fct iron platinum
functional: r²SCAN-L
atomic volume: 14 Å³ per atom
expt.: volume 13.80 Å³/atom (diffraction)

La3Y3InGa2Ge3 (space group C2)
functional: HISS
atomic volume: 26 Å³ per atom